Calculated properties

Within DFT-r2SCAN, the Pt$_{2}$Rh$_{3}$Ni(001) surface in P4/mmm, #123 is found to have a work function of 4.28 eV.
OsMg$_{19}$S$_{20}$ in Pmmm, #47 was studied in r2SCAN+rVV10, where its energy of formation equals -1.57 eV/atom.
Within DFT-r2SCAN, CdSc2Ga4TiO12 in P-1 is found to have an electronic permittivity of 4.09, a lowest optical vibration at Γ of 61 cm⁻¹ and a highest vibration at Γ, with the longitudinal shift of 818 cm⁻¹.
Within band alignment in G0W0 (on r2SCAN's bands), the (001) surface of Sn(SO4)F2 in P4/n is found to have an ionisation energy by G0W0 of 12.55 eV and an electron affinity by G0W0 at the most stable face of 3.96 eV.
the Pb$_{2}$SeF$_{2}$(001) surface in I4/mmm, #139 was studied in r2SCAN+rVV10, where its surface energy equals 0.46 J/m2.
KAcTe2 in R-3m was studied in r2SCAN+rVV10, where its net moment equals 0.00 μB/atom.
As measured, GaSrLiN2 (C2/m) has a volume of 13.00 Å³/atom (diffraction). GaSrLiN$_{2}$ in P-1, #2 was studied in DFT-r2SCAN, where its volume equals 13.0 Å³/atom.
Ti$_{3}$Li$_{2}$Si$_{3}$C in P6$_{3}$/mcm, #193 was studied in DFT-r2SCAN, where its net moment equals 0.00 μB/atom.
ThPt$_{2}$O$_{6}$ in P-31m, #162 was studied in DFT-r2SCAN, where its energy of formation equals -1.76 eV/atom.
Within DFT-r2SCAN, CeSc$_{2}$In$_{9}$B$_{12}$O$_{36}$ in P312, #149 is found to have a bulk modulus of 169 GPa.
Within G0W0@r2SCAN, AlGe$_{2}$AsO$_{8}$ in C2/c, #15 is found to have a calculated band gap by G0W0 of 4.91 eV.
Within r2SCAN+rVV10, with faces that a learned potential relaxed and DFT didn't, WBi$_{4}$Ca$_{4}$O$_{13}$ in P4/m, #83 is found to have a formation energy of a 5 nm particle, from slabs that a learned potential relaxed and DFT didn't of -2.140 eV per atom.
Within DFT-r2SCAN, Sn$_{8}$Zn$_{15}$PtSi$_{8}$P$_{32}$ in P-4, #81 is found to have a density of 4.20 g/cm³, an energy above competing phases of 40 meV/atom and a cohesive energy of 3.44 eV/atom.
Within the study of adsorption in HSE06 (starting from r2SCAN's structures), the Al$_{3}$CuNi(11-20) surface in P3m1, #156 is found to have an adsorption energy of H by HSE06 of -0.43 eV.
Within PBE0, W$_{2}$CdCaO$_{8}$ in C2/m, #12 is found to have a calculated band gap of 6.56 eV.
Sc$_{8}$As$_{3}$Se$_{4}$ in C2/m, #12 was studied in DFT-r2SCAN, where its calculated band gap equals 0.00 eV.